Calculated properties

GGA-PBE predicts that cubic perovskite barium ruthenium trioxide has an elastic constant C44 of 83.76 GPa, a Voigt-Reuss-Hill Poisson ratio ν_VRH of 0.266, a polycrystalline longitudinal elastic wave velocity vl of 6.048 km s⁻¹, a vt (polycrystal) of 3.413 km s⁻¹ and a Debye temperature from elastic constants of 478.8 K. PET-MAD-S 1.6 (machine-learned potential) gives Mg4CdSe5 (space group R3m) an elastic constant C44 of 15.39 GPa, a Voigt-Reuss-Hill Poisson ratio ν_VRH of 0.338, a polycrystalline longitudinal elastic wave velocity vl of 4.354 km s⁻¹, a vt (polycrystal) of 2.153 km s⁻¹ and a Debye temperature from elastic constants of 240.2 K. MACE-MPA-0 (machine-learned potential) predicts that Ti4NbRu5 (space group P4/m) has an elastic constant C44 of 75.18 GPa. MACE-MPA-0 (machine-learned potential) gives AgInGe₂O₆ (space group #148) an elastic constant C44 of 0.79 GPa. PET-OMat-S+D3(BJ) (machine-learned potential) gives InGa2Al2P5 (space group R3m) an elastic constant C44 of 37.77 GPa. PET-OMat-S (machine-learned potential) gives RhCo4 (space group I4/m) an elastic constant C44 of 126.1 GPa, a Voigt-Reuss-Hill Poisson ratio ν_VRH of 0.257, a polycrystalline longitudinal elastic wave velocity vl of 5.134 km s⁻¹, a vt (polycrystal) of 2.935 km s⁻¹ and a Debye temperature from elastic constants of 428.0 K. SevenNet-l3i5 (machine-learned potential) gives Y₂LuScO₆ (space group #146) an elastic constant C44 of 54.62 GPa, a Voigt-Reuss-Hill Poisson ratio ν_VRH of 0.267, a polycrystalline longitudinal elastic wave velocity vl of 6.145 km s⁻¹, a vt (polycrystal) of 3.466 km s⁻¹ and a Debye temperature from elastic constants of 466.6 K. PET-OMat-S (machine-learned potential) gives TaSiC2 (space group P3m1) an elastic constant C44 of 44.02 GPa. MACE-MPA-0 (machine-learned potential) gives Mg3H2Cl4 (space group I4/mmm) an elastic constant C44 of 8.37 GPa. GGA-PBEsol gives K₅Sr₂Bi₃ (space group #139) an elastic constant C44 of 10.17 GPa. PBEsol+D3(BJ) gives alpha-aluminium oxide an elastic constant C44 of 153.5 GPa, a Voigt-Reuss-Hill Poisson ratio ν_VRH of 0.232, a polycrystalline longitudinal elastic wave velocity vl of 10.68 km s⁻¹, a vt (polycrystal) of 6.310 km s⁻¹ and a Debye temperature from elastic constants of 1020 K. In experiments on it, the C44 is 145 GPa (sapphire, single crystal), the Poisson's ratio is 0.21 (ceramic, sintered), the longitudinal speed of sound is 11.1 km/s (sapphire, single crystal), the transverse speed of sound is 6.37 km/s (at room temperature, by ultrasonic interferometry, on a polycrystal) and the Debye temperature is 1045 K (α, calorimetric, from low-temperature specific heat). PET-OMAD-S+D3(BJ) (machine-learned potential) gives BiSbSeTe₂ (space group #160) an elastic constant C44 of 45.72 GPa and a Voigt-Reuss-Hill Poisson ratio ν_VRH of 0.275.